## lithium cerium sulfide LiCeS₂ in R3̄m
PET-OMat-S (machine-learned potential) results
volume: 22 Å3/atom

## tin scandium sulfide Sn₂Sc₂S₅ in P3̄m1
r2SCAN+rVV10 results
volume: 23 Å3/atom

## TeBr₃ in Cm
r2SCAN+D3(BJ) results
volume: 34 Å3/atom

## Mg₃Ba₃Sb₂AsH₃ in R3
PBEsol results
volume: 23 Å3/atom

## Pb₂SeTe in Pmm2
PET-OMat-S (machine-learned potential) results
volume: 33 Å3/atom

## Al₂PSb in P3m1, ε_[112̄0] = -1.5%, uniaxial
PBEsol results
volume: 24 Å3/atom

## inverse perovskite InSc₃N
PBEsol results
volume: 17 Å3/atom
expt.: volume 17.60 Å³/atom (diffraction)

## Al₂Na₂P₂S in C2/m
PBEsol results
volume: 21 Å3/atom

## Zn₂BaGeSi in I4mm
vdW-DF3-opt2 results
volume: 21 Å3/atom

## Cd₄SSeTe₂ in P4̄2m
LDA results
volume: 30 Å3/atom

## In2Al3GaAs4P2 in Cm, at 4 GPa
HSE06 results
volume: 23 Å3/atom

## Ni-Au-Ag compound Ni₅AuAg₂ in Fmm2
MACE-MPA-0 (machine-learned potential) results
volume: 14 Å3/atom

## Zr-Pd-Sn compound ZrPdSn in P6₃mc
r2SCAN results
volume: 20 Å3/atom
expt.: ZrPdSn (F-43m): volume 21.05 Å³/atom (diffraction)

## hafnium lead carbide Hf₂PbC in P6₃/mmc
r2SCAN+SOC results
volume: 18 Å3/atom

## Sc-Au-In compound Sc₂AuIn in P4/mmm
r2SCAN+SOC results
volume: 21 Å3/atom

## titanium nickel silicide TiNi₂Si₂ in I4/mmm
HSE06 results
volume: 13 Å3/atom

## Cu2Sn in P-3m1
r2SCAN results
volume: 16 Å3/atom

## CdHg3Se3Te in R3m
PBEsol results
volume: 30 Å3/atom

## Cu-Ag compound Cu₃Ag in Cmmm
r2SCAN results
volume: 13 Å3/atom

## La-Sc-Pt-Zn compound LaScPt₂Zn in I4̄m2, +3% isotropic strain within the (001) plane
PET-OMAD-S (machine-learned potential) results
volume: 21 Å3/atom

## LaYAuZn in P4mm
WC results
volume: 24 Å3/atom

## Mo-Al compound MoAl₃ in P4/mmm
r2SCAN results
volume: 16 Å3/atom
expt.: MoAl3 (Cm): volume 15.11 Å³/atom (diffraction)

## copper tin telluride Cu₂SnTe₃ in Imm2, -1.6% isotropic strain within the (001) plane
HSE12s results
volume: 29 Å3/atom

## NbWSeTe3 in P3m1
rVV10 results
volume: 26 Å3/atom

## Au₂RbCsCl₂F₄ in Cm
r2SCAN results
volume: 26 Å3/atom

## Ti-Ru-Al compound TiRuAl₄ in Cmmm
r2SCAN+SOC results
volume: 18 Å3/atom

## Zr-Au-Zn compound ZrAuZn in Amm2
PBEsol results
volume: 17 Å3/atom

## Fe-Ni-Ga compound Fe₅NiGa₂ in I4/mmm
HSEsol results
remark: doubtful: the cell isn't fully relaxed
volume: 12 Å3/atom

## Ca₅Sb₂OTe in P4/mmm
PBEsol results
volume: 26 Å3/atom

## ZnSbTe in Pmn21
HSE06 results
volume: 27 Å3/atom

## copper cadmium indium selenide CuCd₂InSe₄ in Cm, +2% isotropic strain within the (010) plane
LDA results
volume: 26 Å3/atom

## Hg₄MgSe₄Te in I4̄m2, +3.6% isotropic strain within the (001) plane
r2SCAN+D3(BJ) results
volume: 30 Å3/atom